According to DFT (r2SCAN), CaPtSi2 in Cmcm, orthorhombic has a reflectance at a wavelength of 450 nm of 37 %, a reflectance at a wavelength of 550 nm of 36 %, a reflectance at a wavelength of 633 nm of 42 % and a reflectance at a wavelength of 650 nm of 46 %.

At the DFT (r2SCAN) level, LaMnAl4 in Pmma shows a bulk modulus K of 72 GPa.

According to DFT (r2SCAN), CaWON2 in P1 has a volume per atom of 12.1 A^3/atom.

According to DFT (r2SCAN), AuCu3-type UAl3 has a formation energy of -0.28 eV per atom. In the lab, UAl3 (Pm-3m) shows a formation enthalpy of -105.4 kJ/mol (powder, 293 K, acid solution calorimetry).

According to DFT (r2SCAN), TaNi9Al2 in P4/mmm, tetragonal has a real dielectric function ε_1(633 nm) of -10 and an ε_2 at 633 nm of 29.

According to DFT (r2SCAN), MgZn2S3 in Imm2, orthorhombic has a calculated VBM–CBM gap of 3.10 eV.

According to DFT (r2SCAN), Ca3CuAu in C2/m has a G of 12.1 GPa, a Young's modulus E of 32.6 GPa, a Poisson ratio of 0.34, a ρ of 4.61 g cm⁻³, a B of 33.2 GPa and an elastic anisotropy (universal index) of 0.87.

At the DFT (r2SCAN) level, Ca2Ag3Zn in Cm shows a formation energy of -0.29 eV per atom.

According to DFT (r2SCAN), AcZnPuO6 in P312, trigonal has a hole effective density of states (Nv) at 300 K of 2.3e+20 cm⁻³, an energy separation to the next valence band of the same spin of 0.28 eV and an absolute VBM↑–VBM↓ separation of 0.01 eV.

At the r2SCAN+rVV10 level, La3N2Br3 in Cmcm, orthorhombic shows a hole mass along the a-axis of 1.1 mₑ and a hole effective mass along c of 8.2 mₑ.

At the DFT (r2SCAN) level, BaCuRuF7 in Cc, monoclinic shows an average atomic basin volume of barium from Bader analysis of 23.4 Å^3, an average atomic basin volume of copper from Bader analysis of 9.2 Å^3, an average atomic basin volume of ruthenium from Bader analysis of 11.8 Å^3 and an average atomic basin volume of fluorine from Bader analysis of 12.8 Å^3.

According to DFT (r2SCAN), Ca2Rh3Cu in R-3m, rhombohedral has a volume per atom of 17.3 A^3/atom.

At the DFT (r2SCAN) level, FePt2 in C2/m, monoclinic shows a d ln μ/d ln V of the magnetic moment μ of 0.43 and a B of 217 GPa.

At the r2SCAN+rVV10 level, LaBi3S6 in P2_1/m, monoclinic shows a K/μ of 2.35, a P-wave velocity V_P of 3.48 km s⁻¹, a shear sound velocity of 1.81 km s⁻¹, a mean sound speed of 2.03 km s⁻¹, a Θ_D of 204 K and a minimum lattice thermal conductivity κ_min of 0.45 W/m-K.

At the r2SCAN+rVV10 level, C6H13Cl2NO5 in P2_1, monoclinic shows a volume per atom of 9.1 A^3/atom. Measurements on C6H13Cl2NO5 (P21) find a volume of 9.63 Å³/atom (293 K, diffraction).

According to r2SCAN+rVV10, C14H12Cl3N5Os in C2/c has an electron DOS mass m_de of 11 mₑ, a conduction band effective density of states N_c at 300 K of 9.1e+20 cm⁻³, an energy distance from the lowest conduction band to the next of 0.00 eV, an effective hole mass of 8.9 mₑ, an effective hole mass for density of states calculations of 5.6 mₑ and a hole effective density of states (Nv) at 300 K of 3.3e+20 cm⁻³.

According to r2SCAN+rVV10, CsCdPuTe3 in Cmcm, orthorhombic has a hole effective density of states (Nv) at 300 K of 8.1e+18 cm⁻³, an energy separation to the next valence band of the same spin of 0.18 eV and an absolute VBM↑–VBM↓ separation of 0.64 eV.

At the DFT (r2SCAN) level, CaY2AlN in P4/mmm, tetragonal shows an interband ε_2 at 3 eV of 12 and an interband ε_2 at 5 eV of 5.2.

According to r2SCAN+SOC, C6H18B3Cl6N3Si3 in R3c, rhombohedral has a VB spin splitting of 0.00 meV and a SOC-induced conduction-band spin splitting of 0.00 meV.

At the DFT (r2SCAN) level, MnIrCuGa in F-43m, cubic shows a size of the spin moment per manganese atom with spin-orbit interaction included of 3.77 Bohr magnetons.

At the DFT (r2SCAN) level, ScZrSe in Cmcm shows a G of 53.4 GPa, a Young's modulus E of 133 GPa, a Poisson ratio of 0.25, a ρ of 5.45 g cm⁻³, a B of 88.2 GPa and an elastic anisotropy (universal index) of 0.59.

At the DFT (r2SCAN) level, Cs2Pd(SO4)2 in P-1, triclinic shows a mean Bader effective charge Q_B of Cs of 0.92 e, a mean Bader effective charge Q_B of Pd of 0.99 e, a mean Bader effective charge Q_B of S of 4.03 e and a mean Bader effective charge Q_B of O of -1.36 e.

At the DFT (r2SCAN) level, Mo2Ni3Pt4 in C2/m shows an interband ε_2 at 0.5 eV of 61, an interband ε_2 at 0.75 eV of 67, an interband ε_2 at 1 eV of 60, an interband ε_2 at 1.25 eV of 55, an interband ε_2 at 1.5 eV of 49 and an interband ε_2 at 2 eV of 48.

At the DFT (r2SCAN) level, NaNb3Cl8 in R-3m, rhombohedral shows a G of 14.9 GPa, a Young's modulus E of 37.4 GPa, a Poisson ratio of 0.26, a ρ of 3.44 g cm⁻³, a B of 21.0 GPa and an elastic anisotropy (universal index) of 3.4.